First-principles data

At the DFT-LDA level, Ge2 Se1 [P2₁/m, No. 11] shows a volume of 23.6 Å³/atom.
According to LAK, As1 Bi1 Se1 Zn1 [R3m, No. 160] has a volume of 31.1 Å³/atom.
According to optB86b-vdW, Fe2 La1 Si2 [I4/mmm, No. 139] has a volume of 16.1 Å³/atom.
According to optPBE-vdW, gallium niobate (GaNbO₄) [Pnc2, No. 30] has a volume of 11.0 Å³/atom. As measured, GaNbO4 (C2) has a volume of 12.59 Å³/atom (diffraction).
At the AM05 level, Sr2SnO4 [Cmce] (at 5 GPa) shows a volume of 14.4 Å³/atom.
At the HISS level, AlNi2 [I4/mmm] shows a volume of 11.1 Å³/atom.
At the SevenNet-0 (machine-learned potential) level, Al3 In1 P2 Sb2 [Cm, No. 8] (+2% biaxial strain in the (001) plane) shows a volume of 26.8 Å³/atom.
At the HSE06 hybrid DFT level, NbMo2Si6 [C222] shows a volume of 13.6 Å³/atom.
At the PET-OMat-S (machine-learned potential) level, C1 Mo1 V1 [P2/m, No. 10] shows a volume of 11.8 Å³/atom.
At the HSE06+D3(BJ) level, S5 Se1 Sn2 Zr1 [P3m1, No. 156] shows a volume of 22.0 Å³/atom.
At the HSE06 hybrid DFT level, Cu4 Ti3 [I4/mmm, No. 139] (-2% biaxial strain in the (001) plane) shows a volume of 13.6 Å³/atom. Experimentally, unstrained Cu4 Ti3 (I4/mmm) has a volume of 13.86 Å³/atom (diffraction).
At the PBEsol+D3(BJ) level, white tin (tin) (+2% biaxial strain in the (110) plane) shows a volume of 26.5 Å³/atom. In the lab, unstrained Sn (I41/amd) shows a volume of 27.06 Å³/atom (298 K, diffraction).